| Crystal | Space group | Case | measured | Method | Remark | Result |
|---|---|---|---|---|---|---|
| beryllium oxide | P42/mnm | +2.4% equibiaxial strain in (100) | unstrained BeO (wurtzite, P63mc): band gap = 10.6 eV | RS-DDH | - | calculated smallest valence-to-conduction band gap at the same k-point 10.20 eV |
| hcp ruthenium | - | uniaxial strain ∥ [11-20]: +3%, transverse dimensions constant | - | EAM (force field) | - | strain-induced change in total energy 13.18 meV per atom; tension-positive uniaxial stress 9.205 GPa |
| Co2Cu5Ni | P2/m | - | - | r²SCAN | - | E_f 0.07 eV/atom |
| AsAu2Cs4P | Amm2 | - | - | HISS | - | calculated VBM–CBM gap 1.53 eV |
| S6SnZr2 | C2/m | - | - | HSE06 | doubtful: it includes the strain energy of another functional's geometry | E_f -1.27 eV/atom |
| BaFeO6SrTa | F-43m | - | - | LDA+U | not the ground state | net magnetic moment μ 0.50 μB per atom |
| hafnia | Pca21 | +0.5% [100] uniaxial strain | unstrained HfO2 (phase not stated): refractive index = 1.95 (infrared) | HSE06+BSE | - | binding energy of the lowest Q = 0 exciton 0.561 eV; refractive index at λ = 589 nm from the Bethe–Salpeter equation 2.246 |
| MgScCo3Ni | R3m | - | - | PBEsol | - | density of states N(E) averaged over approximately E_F ± 0.4 eV 1.042 states/eV per atom; spin polarisation near the Fermi level -39.64 %; G_H 70.91 GPa; aggregate Young's modulus Y (VRH) 183.2 GPa; highest phonon frequency at q = 0 for the cell used in the calculation 348.7 1/cm; largest local magnetic moment (spin contribution) 1.175 μ_B |
| CsHSn | Ama2 | - | - | AM05 | without LO-TO splitting | highest-frequency Γ mode without LO–TO splitting 1511 1/cm |
| BeCl4Cu2 | I-42m | under an applied pressure of 16 GPa | - | GFN1-xTB (tight binding) | doubtful: it relaxed to a cell whose proportions differ from the given one's by over 8%; without LO-TO splitting | highest-frequency Γ mode without LO–TO splitting 656 1/cm |
| Co5MnSb | P4/mmm | - | - | MACE-MPA-0 (machine-learned potential) | without LO-TO splitting | highest-frequency Γ mode without LO–TO splitting 211 1/cm |
| AsBeLi | P63mc | - | - | AM05 | - | CBM effective mass 0.42 mₑ |
| Mg6O3SSe2 | P1 | +3% equibiaxial strain in (100) | - | r²SCAN | - | atomic volume 18.0 Å^3/atom |
| C2Cr2MoNb | P4mm | - | - | SevenNet-0 (machine-learned potential) | - | atomic volume 11.1 Å^3/atom |
| N3WY | R3c | under an applied pressure of 2.5 GPa | - | HSE06 | - | calculated VBM–CBM gap 2.50 eV |
| C16 NiZr2 | I4/mcm | +2.25% [110] uniaxial strain | unstrained NiZr2 (I4/mcm): volume = 18.47 Å³/atom (diffraction) | EAM (force field) | - | atomic volume 17.9 Å^3/atom |
| GaKS4Sn | I-4 | +1.5% equibiaxial strain in (001) | - | rev-vdW-DF2 | - | strain-induced change in total energy 1.584 meV per atom; average in-plane stress (σ_xx + σ_yy)/2 (tensile > 0) 0.597 GPa |
| Ag2GeHgS4 | I-4 | - | - | HSE06 | - | calculated VBM–CBM gap 1.57 eV |
| Ge3Si2Sn | P3m1 | - | - | PET-OMat-S (machine-learned potential) | - | stiffness matrix element C44 35.01 GPa; Poisson's ratio (Hill) 0.233; empirically estimated Vickers hardness 5.793 GPa; polycrystalline P-wave velocity 4.986 km s⁻¹; polycrystalline shear wave velocity 2.941 km s⁻¹; θ_D from the mean sound velocity 334.0 K |
| O8Sn3Zr | Cm | - | - | rigid-ion Morse (force field) | - | highest phonon frequency at q = 0 for the cell used in the calculation 940.4 1/cm; energy of mixing ΔE_mix (reference states: SnO2 and ZrO2, both in space group C2/m) 2.483 meV per atom |
| β-GaS | P63/mmc | +3.38% shear strain between [1-100] and [11-20] | - | PET-OMat-S+D3(BJ) (machine-learned potential) | - | strain-induced change in total energy 3.073 meV per atom; shear stress σ_s 1.369 GPa |
| AgAsAuCs4P | Cm | - | - | MS1 | - | hole effective mass m_h* harmonically averaged over directions 1.143 mₑ; energy of mixing ΔE_mix (reference states: Cs4Ag2PAs and Cs4Au2PAs, both in space group Amm2) 0.141 meV per atom |
| Ga2Ir3Zn | P4/mmm | - | - | r²SCAN+SOC | - | density of states N(E) averaged over approximately E_F ± 0.2 eV 0.176 states/eV per atom |
| β-Y2Si2O7 | C2/m | - | volume = 12.92 Å³/atom (280 K, diffraction) | LDA | - | atomic volume 12.6 Å^3/atom |
| CdSe | P21/m | at 1.5 GPa | - | PBEsol | - | lowest zone-centre optic mode frequency (negative when imaginary) 27.59 1/cm |
| CaIrAs | P-6m2 | - | - | MS2 | doubtful: it includes the strain energy of another functional's geometry | E_f -0.62 eV/atom |
| RbScTe2 | P63/mmc | - | - | LDA | - | hole effective mass m_h* harmonically averaged over directions 0.294 mₑ; G_H 21.11 GPa; aggregate Young's modulus Y (VRH) 53.19 GPa; stiffness matrix element C11 60.60 GPa; stiffness matrix element C12 23.86 GPa |
| Al2RhRu2Ti | Cmmm | +1.2% [010] uniaxial strain | - | r²SCAN | without LO-TO splitting | highest-frequency Γ mode without LO–TO splitting 337 1/cm |
| Ag2AsBaCaP | C2/m | - | - | r²SCAN | - | calculated smallest valence-to-conduction band gap at the same k-point 0.328 eV |
| ordered Si0.5Ge0.25Sn0.25 | Fmm2 | +0.5% [001] uniaxial strain | - | optB88-vdW | - | strain-induced change in total energy 0.158 meV per atom; tension-positive uniaxial stress 0.407 GPa |
| ordered GaAs0.8Sb0.2 | Imm2 | - | - | PBEsol | - | lowest zone-centre optic mode frequency (negative when imaginary) 52.20 1/cm; direction-averaged lattice contribution to the thermal conductivity at 300 K 19.43 W/mK; average lattice thermal conductivity of the isotopically pure crystal at 300 K 19.72 W/mK |
| Hf4ScTi | Amm2 | -2.4% equibiaxial strain in (100) | - | r²SCAN | - | atomic volume 21.0 Å^3/atom |